First-principles data

Calculations on Al5InP2As4 (Pm, monoclinic) with hybrid DFT (HSE06) yield a theoretical widest gap near the Fermi level of 1.651 eV and a theoretical gap between filled and empty levels of 1.651 eV.
Calculations on Ge substituting for Ga in a sheet of GaBNP (1 in 8) with hybrid DFT (HSE06) yield a theoretical widest gap near the Fermi level of 1.973 eV and a theoretical gap between filled and empty levels of 0.000 eV.
With OFR2, we obtain for Ca3SiO (Imma) a theoretical widest gap near the Fermi level of 0.250 eV and a theoretical gap between filled and empty levels of 0.250 eV. Experiment gives Ca3SiO (Imma) a band gap of 0.87 eV (powder, diffuse reflectance).
With DFT (r2SCAN), we obtain for Na substituting for Mg in Mg2RuH4 (Cmcm) (1 in 16) a theoretical widest gap near the Fermi level of 1.033 eV and a theoretical gap between filled and empty levels of 0.000 eV.